Computed values

C3 Ti4 V2 (P31m) by SevenNet-l3i5 (machine-learned potential) (remark: without LO-TO splitting) => maximum zone-center phonon frequency (no LO-TO splitting) 681 cm-1
Al4 As5 Sc1 (I-4) by MACE-MPA-0 (machine-learned potential) (remark: without LO-TO splitting) => maximum zone-center phonon frequency (no LO-TO splitting) 310 cm-1
Bi1 Co4 Mn4 Sb3 (P-43m), at the lattice parameters of Mn4Rh4BiSb3 by r2SCAN meta-GGA (remark: doubtful: the cells may be in different spin or electronic states, so their differences needn't come from the stated change; without LO-TO splitting) => maximum zone-center phonon frequency (no LO-TO splitting) 202 cm-1
Fe2 P1 Si1 Sr1 (I4mm) by HSE06 hybrid DFT (remark: without LO-TO splitting) => maximum zone-center phonon frequency (no LO-TO splitting) 448 cm-1
InFeB2O6 (R-3), +1% uniaxial strain along [11-20] by HSE06 hybrid DFT (remark: not the ground state; without LO-TO splitting) => maximum zone-center phonon frequency (no LO-TO splitting) 1253 cm-1
NbPtSi (P4/nmm) by MACE-MPA-0 (machine-learned potential) (remark: without LO-TO splitting) => maximum zone-center phonon frequency (no LO-TO splitting) 373 cm-1
Ge3Si2 (R-3m), +4.5% biaxial strain in the (0001) plane by GFN1-xTB (tight binding) (remark: without LO-TO splitting) => maximum zone-center phonon frequency (no LO-TO splitting) 328 cm-1
Co1 F6 Pt1 (R-3), (10-10) in-plane biaxial strain of -1.6% by DFT (PBEsol) (remark: without LO-TO splitting) => maximum zone-center phonon frequency (no LO-TO splitting) 555 cm-1
Cd4 S6 Se1 Zn3 (R3m), at a pressure of 4 GPa by Stillinger-Weber (force field) (remark: without LO-TO splitting) => maximum zone-center phonon frequency (no LO-TO splitting) 479 cm-1
Ca1 Cu1 La2 (R-3m) by DFT (PBEsol) (remark: without LO-TO splitting) => maximum zone-center phonon frequency (no LO-TO splitting) 140 cm-1
Cs1 Ga1 H1 N1 (P3m1) by r2SCAN meta-GGA (remark: without LO-TO splitting) => maximum zone-center phonon frequency (no LO-TO splitting) 1628 cm-1
LaCoSi2 (Cmcm) by SevenNet-0 (machine-learned potential) (remark: without LO-TO splitting) => maximum zone-center phonon frequency (no LO-TO splitting) 364 cm-1
As1 In2 Sc4 Te1 (Cmmm) by DFT (PBEsol) (remark: without LO-TO splitting) => maximum zone-center phonon frequency (no LO-TO splitting) 239 cm-1
Ni1 Si1 Y2 (Amm2) by r2SCAN meta-GGA (remark: without LO-TO splitting) => maximum zone-center phonon frequency (no LO-TO splitting) 297 cm-1
Ge1 Pt2 Si1 Ti2 (R3m), (0001) in-plane biaxial strain of -1% by r2SCAN meta-GGA (remark: without LO-TO splitting) => maximum zone-center phonon frequency (no LO-TO splitting) 337 cm-1
Hf1 In1 Zn1 Zr1 (I4/mmm) by r2SCAN meta-GGA (remark: without LO-TO splitting) => maximum zone-center phonon frequency (no LO-TO splitting) 206 cm-1
Au2 Cs3 I1 (Immm) by r2SCAN meta-GGA (remark: without LO-TO splitting) => maximum zone-center phonon frequency (no LO-TO splitting) 84 cm-1
Cu3 Ga2 Zn1 (P4/mmm), at the lattice parameters of Ir3ZnGa2 by HSE06 hybrid DFT (remark: without LO-TO splitting) => maximum zone-center phonon frequency (no LO-TO splitting) 173 cm-1
rock-salt scandium mononitride, (110) in-plane biaxial strain of -3% by HSE06 hybrid DFT (remark: without LO-TO splitting) => maximum zone-center phonon frequency (no LO-TO splitting) 405 cm-1; vs measured: ScN (Fm-3m): highest zone-centre phonon = 340.7 cm⁻¹ (film, spectroscopic ellipsometry)
Al2 Mo3 W3 (R32) by HSE06 hybrid DFT (remark: without LO-TO splitting) => maximum zone-center phonon frequency (no LO-TO splitting) 360 cm-1
Hg1 Se2 Te2 Zn3 (P3m1), uniaxially strained by +1.5% along [11-20] by SevenNet-0+D3(BJ) (machine-learned potential) (remark: without LO-TO splitting) => maximum zone-center phonon frequency (no LO-TO splitting) 204 cm-1
As6 Ga7 P1 (I-4m2), at the lattice parameters of Ga7PSb6 by DFT (PBEsol) (remark: without LO-TO splitting) => maximum zone-center phonon frequency (no LO-TO splitting) 279 cm-1
Ag1 Al1 La1 Y1 (F-43m) by HISS (remark: without LO-TO splitting) => maximum zone-center phonon frequency (no LO-TO splitting) 215 cm-1
Na2 S4 Sn1 Th1 (P2/m) by PET-MAD-S 1.6 (machine-learned potential) (remark: without LO-TO splitting) => maximum zone-center phonon frequency (no LO-TO splitting) 298 cm-1
F6 Ga1 In1 Mn1 (P312), (0001) in-plane biaxial strain of +3% by HSE06 hybrid DFT (remark: without LO-TO splitting) => maximum zone-center phonon frequency (no LO-TO splitting) 500 cm-1
Al3 In2 N5 (R-3m), uniaxially strained by +1% along [11-20] by r2SCAN meta-GGA (remark: without LO-TO splitting) => maximum zone-center phonon frequency (no LO-TO splitting) 743 cm-1
B1 Pd1 (P-3m1) by DFT (PBEsol) (remark: without LO-TO splitting) => maximum zone-center phonon frequency (no LO-TO splitting) 631 cm-1
Mg2Sc2Ni (I4/mmm), +2% biaxial strain in the (001) plane, other dimensions held by HSE06 hybrid DFT (remark: without LO-TO splitting) => maximum zone-center phonon frequency (no LO-TO splitting) 269 cm-1
titanium orthosilicate (Cmmm), +3% [010]/[001] shear strain by DFT (PBEsol) (remark: without LO-TO splitting) => maximum zone-center phonon frequency (no LO-TO splitting) 849 cm-1
Al2 In1 N4 Sc1 (C2/m), (100) in-plane biaxial strain of -0.8% by r2SCAN meta-GGA (remark: without LO-TO splitting) => maximum zone-center phonon frequency (no LO-TO splitting) 686 cm-1
Cu2 S2 Se2 Si1 Zn1 (Fmm2), (001) in-plane biaxial strain of -1% by MACE-MPA-0 (machine-learned potential) (remark: without LO-TO splitting) => maximum zone-center phonon frequency (no LO-TO splitting) 424 cm-1
As3 Ga5 P1 Sb1 (Imm2) by GFN1-xTB (tight binding) (remark: without LO-TO splitting) => maximum zone-center phonon frequency (no LO-TO splitting) 305 cm-1